{"compound": "Cr5S8", "space_group": "P-3m1", "system": "under 2 GPa", "method": "PBE", "remark": "doubtful", "largest atomic spin magnetic moment [μB]": 2.507}
{"compound": "Hf", "space_group": "Fm-3m", "measured": "Hf (hcp, P63/mmc): bulk modulus = 109 GPa", "method": "PBEsol", "K0 [GPa]": 110}
{"compound": "MnPtNi2", "space_group": "Pmmm", "method": "MACE-MPA-0 (machine-learned potential)", "volume per atom [A^3/atom]": 12.9}
{"compound": "HfSiO4", "space_group": "I-4m2", "system": "-0.75% (001) biaxial strain", "measured": "unstrained HfSiO4 (I41/amd): volume = 10.73 Å³/atom (diffraction)", "method": "LDA", "volume per atom [A^3/atom]": 10.9}
{"compound": "Ga2AlAs3", "space_group": "P3m1", "method": "PBEsol+D3(BJ)", "K0 [GPa]": 74}
{"compound": "ordered Mg0.625Zn0.375S", "space_group": "R3m", "method": "PBE", "mass per unit volume [g/cm^3]": 3.390, "mean nearest-neighbor separation [Å]": 2.588, "lattice parameter a [Å]": 3.645, "unit-cell edge length c [Å]": 73.34, "average distance from the S site to its 6 nearest neighbors [Å]": 2.601}
{"compound": "wurtzite InSb", "space_group": "P6_3mc", "measured": "InSb (F-43m): volume = 33.85 Å³/atom (diffraction)", "method": "LDA", "volume per atom [A^3/atom]": 34.0}
{"compound": "MoCr3O8", "space_group": "P2/m", "method": "revPBE", "density of states within about 0.4 eV of the Fermi energy [states/eV per atom]": 0.331, "spin polarisation near the Fermi level [%]": 64.55, "largest atomic spin magnetic moment [μB]": 2.107}
{"compound": "ilmenite-type MgGeO3", "measured": "density = 4.97 g/cm³ (ilmenite), a = 4.936, c = 13.76 Å (ilmenite)", "method": "PBEsol", "mass per unit volume [g/cm^3]": 4.922, "mean nearest-neighbor separation [Å]": 1.902, "lattice parameter a [Å]": 4.962, "unit-cell edge length c [Å]": 13.76, "shortest Mg nearest-neighbor distance [Å]": 2.022}
{"compound": "CoRuAl", "space_group": "F-43m", "method": "SevenNet-l3i5 (machine-learned potential)", "longitudinal wave speed cL in a polycrystal [km s⁻¹]": 5.545, "vt (polycrystal) [km s⁻¹]": 1.873, "ΘD (elastic) [K]": 254.7}
{"compound": "MoSSe", "space_group": "P-6m2", "system": "uniaxially strained by +3% along [11-20]", "measured": "MoSSe (P3m1): optical gap = 1.78 eV (film, 1 layer, 0 K, photoluminescence of the neutral exciton)", "method": "GW (G0W0 from PBE)", "calculated band gap [eV]": 0.94}
{"compound": "CaPd5", "space_group": "P6/mmm", "system": "+1.6% biaxial strain in the (0001) plane, other dimensions held", "method": "PBEsol", "remark": "without LO-TO splitting", "highest phonon wavenumber at q = 0 (without LO–TO splitting) [cm⁻¹]": 258}